Computed values

* LiCsO in Cmcm, #63: DFT (PBEsol) me* 0.44 m_0
* tausonite (TiSrO3), pressurized to 12 GPa: HSE03 calculated band-gap energy 3.1 eV; vs measured: TiSrO3 (Pm-3m) at ambient pressure: band gap = 3.2 eV (powder, photoelectrochemical photocurrent spectrum)
* IrPtGe2 in Pmc21, #26, +1.6% isotropic strain within the (001) plane: DFT (PBEsol) electronic DOS in a window of about ±0.2 eV centered on the Fermi energy 0.166 states/eV per atom, strain energy Es 6.747 meV atom⁻¹, mean biaxial stress (tension positive) 4.329 GPa
* Li2BaSrCl6 in P4/mmm: PET-MAD-S 1.6 (machine-learned potential) (remark: without LO-TO splitting) maximum zone-center phonon frequency (no LO-TO splitting) 372 cm⁻¹
* ScBN2 in C2/m, #12: DFT (PBE) atomic volume 9 Å³/atom
* Sr3GeSe in P3m1, #156: MACE-MPA-0 (machine-learned potential) E_form -0.9 eV/atom
* Si2N2O in Cmc21, #36, -3% isotropic strain within the (001) plane: HSE06@PBE calculated minimum direct band gap 7.193 eV
* Sn3GeSi2N8 in Pm, -1% uniaxial strain along [001]: DFT (PBE) me* 0.24 m_0
* ZrC in P-6m2, #187: r²SCAN+rVV10 atomic volume 14 Å³/atom; vs measured: ZrC (Fm-3m): volume = 12.98 Å³/atom (298 K, diffraction)
* GeSi2 in P3m1, #156, uniaxially strained by +2% along [0001]: HSE06@PBE calculated band-gap energy 1.0 eV
* Pb3Sn2Ge5 in I-4m2, #119: LAK electronic DOS in a window of about ±0.2 eV centered on the Fermi energy 0.124 states/eV per atom
* Pt2RuNiSi4 in Pm: MACE-MPA-0 (machine-learned potential) atomic volume 14 Å³/atom
* Sn3Ni3Cs in Pmmn, #59: DFT (PBE) max. atomic spin moment ms 0.000 μ_B
* FeCo6Pt in P4/mmm, +1.5% biaxial strain in the (110) plane: DFT (PBEsol) calculated band-gap energy 0.0 eV
* CoFe2Mn in P3m1, #156: r²SCAN+rVV10 electronic DOS in a window of about ±0.2 eV centered on the Fermi energy 1.288 states/eV per atom, Fermi-surface average of vF 2.812 10⁵ m/s
* GaAs, +1% isotropic strain within the (110) plane: DFT (PBEsol) volumetric mass density 5.219 g/cc, average distance from each atom to its closest neighbor 2.458 Å, d_min(Ga–first shell) 2.458 Å, distance from gallium to the furthest atom in its first coordination sphere 2.469 Å, relative change in the (110) interplanar spacing -0.518 %; vs measured: unstrained GaAs (zincblende, F-43m): density = 5.316 g/cm³ (300 K)